PBEsol+DMFT gives NiSbSe4 (C2/m, monoclinic) (at 2 GPa) a largest persistent d-electron local moment in the paramagnet of 0.210 μB, a largest instantaneous d-shell magnetic moment of 1.100 μB and a QP mass enhancement of 1.181.
LDA predicts that Au5Zn (P-62m, hexagonal) has a ΔH_f of -0.08 eV atom⁻¹.
r²SCAN gives Nb4O5 (P42/nmc, tetragonal) a V/N of 11.9 Å3/atom. Experimentally, it has a volume of 11.83 Å³/atom (diffraction).
HSE06 gives cubic gallium(III) antimonide a theoretical band gap E_g of 0.62 eV. In experiments on GaSb (F-43m), the band gap is 0.73 eV (zincblende, 300 K).
rev-vdW-DF2 predicts that MgSn5O6 (P4mm, tetragonal) (-1% biaxial strain in the (001) plane) has a V/N of 17.8 Å3/atom.
r²SCAN gives Sr2Pt4SnGeSi2 (P-4m2, tetragonal) (at 8 GPa) a V/N of 18.6 Å3/atom.
PET-OMAD-S (machine-learned potential) predicts that Ti4O5 (I4/m, tetragonal) (+1% uniaxial strain along [001]) has an E_strained − E_unstrained of 1.335 meV atom⁻¹ and a uniaxial stress (tension positive) of 4.308 GPa.
r²SCAN gives SrLa2HfO6 (R-3) a V/N of 15.8 Å3/atom.
HSE06 predicts that Rb2SnPbAsBi (P3m1, trigonal) (P3m1 order with 0% unlike pairs) has a theoretical band gap E_g of 0.48 eV.
GGA-PBEsol predicts that TiWAl10 (P312, trigonal) has a density of electronic states g(E) within roughly 0.4 eV on either side of the Fermi level of 0.500 states/eV per atom, a spin polarization P close to the Fermi level of -4.47 %, a Hill shear modulus of 70.06 GPa, an aggregate Young's modulus Y (VRH) of 174.5 GPa, an elastic stiffness constant C11 of 191.7 GPa and an elastic stiffness constant C12 of 81.80 GPa.
MACE-MPA-0 (machine-learned potential) gives CoRhNi10 (I4/mmm) (+0.75% shear strain between [001] and [110]) an E_strained − E_unstrained of 0.272 meV atom⁻¹ and a shear stress component of 1.030 GPa.
CHGNet 0.3.0 (machine-learned potential) predicts that La3Y2LuO9 (P3m1, trigonal) (-2.25% biaxial strain in the (10-10) plane) has a V/N of 15.0 Å3/atom.
r²SCAN gives Sn3S (Pmm2, orthorhombic) (+1% biaxial strain in the (001) plane) a V/N of 27.4 Å3/atom.
LDA gives Co2PtCu (Pmmm) a V/N of 11.6 Å3/atom.
r²SCAN gives hexagonal La2O3 (P-3m1) a Hill shear modulus of 42.72 GPa, an aggregate Young's modulus Y (VRH) of 114.8 GPa, an elastic stiffness constant C11 of 212.3 GPa, an elastic stiffness constant C12 of 127.0 GPa and an elastic stiffness constant C13 of 85.17 GPa.
LDA predicts that FeRh2Ge (I4/mmm, tetragonal) (spins parallel) has a density of electronic states g(E) within roughly 0.4 eV on either side of the Fermi level of 0.899 states/eV per atom, a spin polarization P close to the Fermi level of -44.84 % and a maximum local spin moment of 2.745 μB.
SCAN gives MgTiS3 (C2/c, monoclinic) (remark: doubtful) an orientationally averaged effective hole mass (harmonic average) of 1.875 m0.
r²SCAN predicts that Fe3Ni (P2/m, monoclinic) (+2% uniaxial strain along [100]) has a total magnetic moment per atom of 2.24 μ_B/atom.
HSE06 predicts that Ru6Cd5P (Immm) (on the lattice of Ru6In5P) has a theoretical band gap E_g of 0.00 eV.
GGA-PBEsol gives Al8PAs5Sb2 (R3m, rhombohedral) (-1% biaxial strain in the (11-20) plane) a V/N of 23.8 Å3/atom.
r²SCAN gives MoIr3Co2 (P-6m2, hexagonal) (on the lattice of MoCu3Co2) a ⟨d_NN⟩ of 2.562 angstrom and a mean distance between the iridium site and the 12 closest atoms of 2.591 angstrom.
HSE06 gives SrI2 (P63/mmc) a V/N of 39.1 Å3/atom. In experiments on SrI2 (Pbca), the volume is 41.45 Å³/atom (diffraction).
r²SCAN predicts that Al4ZrGeS10 (Amm2, orthorhombic) (+1% biaxial strain in the (100) plane) has a lattice constant a of 11.62 angstrom, a lattice parameter b of 4.822 angstrom, a c of 11.96 angstrom, a density of 2.936 g/cc, a ⟨d_NN⟩ of 2.374 angstrom and a distance from germanium to the closest atom in its first coordination shell of 2.279 angstrom.
MS-B86bl gives TiGa7 (Fm-3m, cubic) (+0.5% biaxial strain in the (001) plane) a theoretical band gap E_g of 0.00 eV.
HSE06 predicts that SrPbW2O8 (I-4) has a density of 7.246 g/cc, a ⟨d_NN⟩ of 1.923 angstrom, a lattice constant a of 5.482 angstrom, a c of 12.06 angstrom and a mean distance between the lead site and the 8 closest atoms of 2.641 angstrom.
vdW-DF-cx predicts that HfPtSe2Te2 (P-3m1) has a density of electronic states g(E) within roughly 0.2 eV on either side of the Fermi level of 0.205 states/eV per atom.
HSE06+D3(BJ) gives AgF2 (silver difluoride) (Cmce, orthorhombic) (+1.5% biaxial strain in the (010) plane) a V/N of 14.8 Å3/atom. When unstrained AgF2 (Pbca) is measured, the volume is 13.59 Å³/atom (diffraction).
GGA-PBEsol gives Ag7Ga3 (C2/m, monoclinic) a density of electronic states g(E) within roughly 0.2 eV on either side of the Fermi level of 0.270 states/eV per atom.
r²SCAN+rVV10 gives InSnCrF6 (P3) (remark: doubtful) an elastic stiffness constant C33 of 19.70 GPa, an elastic stiffness constant C44 of 16.27 GPa, a maximum local spin moment of 2.530 μB and a Poisson's ratio ν_H in the Hill approximation of 0.268.
r²SCAN predicts that Ga8Si3GeO4 (C2, monoclinic) (+3% biaxial strain in the (100) plane) has a density of electronic states g(E) within roughly 0.4 eV on either side of the Fermi level of 0.081 states/eV per atom, an E_strained − E_unstrained of 15.88 meV atom⁻¹ and an average in-plane normal stress (+ tensile, − compressive) of 4.894 GPa.
GGA-PBEsol gives LiAgCuTaTe4 (P222, orthorhombic) a V/N of 29.8 Å3/atom.
r²SCAN+rVV10 predicts that Hf2RhCu3Al2 (P3m1) has a ΔH_f of -0.51 eV atom⁻¹.